Crystal; Space group; Case; Theory; Remark; Highest-frequency Γ mode without LO–TO splitting [cm-1]; measured
NaCl-type ZnSe; -; +1% (001) biaxial strain; PET-OMat-S (machine-learned potential); without LO-TO splitting; 39; unstrained ZnSe (zinc blende, F-43m): highest zone-centre phonon = 205 cm⁻¹ (powder, 300 K, Raman scattering)
CsBaCO3F; P-6m2; -; DFT (r2SCAN); without LO-TO splitting; 1415; -
PbFBr; P4/nmm; -; DFT-PBEsol; without LO-TO splitting; 262; -
TaW5; Cmmm; -; EAM (force field); without LO-TO splitting; 226; -
In4GaN5; Immm; -; DFT-PBEsol; without LO-TO splitting; 568; -
BeZn4S5; I-4m2; +2.4% biaxial strain in (001), no Poisson relaxation; hybrid DFT (HSE06); without LO-TO splitting; 539; -
Sr4YSc7O16; Pm; external pressure of 4 GPa; DFT-PBEsol; without LO-TO splitting; 660; -
Nb6MoW3; Amm2; -; PET-MAD-S 1.6 (machine-learned potential); without LO-TO splitting; 208; -
NbCrN; P4/nmm; -1% uniaxial strain along [001]; hybrid DFT (HSE06); without LO-TO splitting; 607; -
BaPb2S3; Immm; -; PET-OMat-S (machine-learned potential); without LO-TO splitting; 212; -
Zn2HfO4; Cmmm; -; hybrid DFT (HSE06); "doubtful: two programs disagree under PBEsol; without LO-TO splitting"; 697; -
In3GaAl2N6; P3m1; +2.4% (0001) biaxial strain; hybrid DFT (HSE06); without LO-TO splitting; 796; -
CaMg5As4; P-3m1; -4.5% (10-10) biaxial strain; DFT (r2SCAN); without LO-TO splitting; 312; -
Mg2PbSe4; I-42m; -; DFT (r2SCAN); without LO-TO splitting; 281; -
TaNb; Fd-3m; -; DFT-PBEsol; without LO-TO splitting; 205; -
F; I4/m; -; rVV10; without LO-TO splitting; 927; -
MgHgZn2S4; R3m; +2.4% (0001) biaxial strain; hybrid DFT (HSE06); without LO-TO splitting; 370; -
Cd3Mg3Se5Te; P3m1; -; DFT (r2SCAN); without LO-TO splitting; 322; -
Na3Ag2AuF6; C2/m; +1.6% (001) biaxial strain; DFT-PBEsol; without LO-TO splitting; 519; -
Hf4ZrS9Te; P3m1; uniaxial strain ∥ [11-20]: +1.5%; r²SCAN+D3(BJ); without LO-TO splitting; 346; -
C40 TaSi2; P6_422; -; hybrid DFT (HSE06); without LO-TO splitting; 422; -
Hg2Mg3S4Se; R3m; -; PET-OMat-S (machine-learned potential); without LO-TO splitting; 354; -
ReCrB2; Amm2; -; DFT-PBEsol; without LO-TO splitting; 767; -
WMoC2; Pmm2; -; DFT (r2SCAN); without LO-TO splitting; 689; -